Simulation summary

HSE06 hybrid DFT gives LaRe2B2 [I4/mmm, No. 139] (remark: doubtful: it includes the strain energy of another functional's geometry) a ΔEf of -0.26 eV atom⁻¹. MACE-MPA-0 (machine-learned potential) predicts that Cr5Al2CN2 [R-3m] (remark: not the ground state) has a bulk modulus K of 165 GPa. SevenNet-l3i5+D3(BJ) (machine-learned potential) predicts that C18H12N4 [P-1, No. 2] (at 1 gigapascals) has a volume of 9.4 Å³ per atom. Experimentally, C18H12N4 (P-1) at ambient pressure has a volume of 11.19 Å³/atom (295 K, diffraction). r2SCAN meta-GGA gives ScWN3 [Pmc21, No. 26] a volume of 12.0 Å³ per atom.